Formula & Space group & System & Method & Volume [Å^3/atom] & experiment \\
\hline
3R-CaSi2 & R-3m & -2.4% uniaxial strain along [11-20] & PET-OMat-S (machine-learned potential) & 22.3 & unstrained CaSi2 (P-3m1): volume 22.25 Å³/atom (diffraction) \\
cubic perovskite CsCdF3 & Pm-3m & - & r2SCAN & 17.9 & - \\
Zr & Fm$\bar{3}$m, No. 225 & - & MACE-MPA-0 (machine-learned potential) & 23.3 & Zr (Im-3m): volume 23.72 Å³/atom (diffraction) \\
ordered Ge$_{0.25}$Si$_{0.75}$ & P3m1, No. 156 & +1.6% biaxial strain in the (0001) plane & r2SCAN & 21.3 & - \\
FeSi-type RuSi & P213 & - & PET-OMAD-S (machine-learned potential) & 12.9 & - \\
Al2PSb & P-4m2 & -1.2% uniaxial strain along [110] & LDA & 23.8 & - \\
Nb & Im$\bar{3}$m, No. 229 & - & PBE & 18.2 & volume 18.56 Å³/atom (diffraction) \\
W & Im$\bar{3}$m, No. 229 & -1% biaxial strain in the (111) plane & r2SCAN & 15.7 & unstrained W (Im-3m): volume 15.85 Å³/atom (diffraction) \\
AgLi & I41/amd & - & r2SCAN & 16.1 & AgLi (Pm-3m): volume 15.90 Å³/atom (diffraction) \\
ordered Cs$_{0.25}$K$_{0.75}$Br & Pm$\bar{3}$m, No. 221 & - & PBE & 41.5 & - \\
gamma-TiAl & - & -1% uniaxial strain along [110] & PET-OMat-S (machine-learned potential) & 16.2 & - \\
wurtzite CdS & - & at 2 GPa & Stillinger-Weber (force field) & 24.1 & CdS (P63mc) at ambient pressure: volume 25.12 Å³/atom (diffraction) \\
diamond cubic Si & Fd$\bar{3}$m, No. 227 & - & GFN1-xTB (tight binding) & 22.0 & volume 20.02 Å³/atom (300 K, diffraction) \\
LiF & Fm$\bar{3}$m, No. 225 & - & r2SCAN & 7.9 & volume 8.17 Å³/atom (diffraction) \\
zinc-blende Si$_{0.5}$Ge$_{0.5}$ & - & at 1 GPa & Tersoff (force field) & 21.0 & - \\
rock-salt NbC & Fm$\bar{3}$m, No. 225 & - & r2SCAN & 11.3 & volume 11.16 Å³/atom (diffraction) \\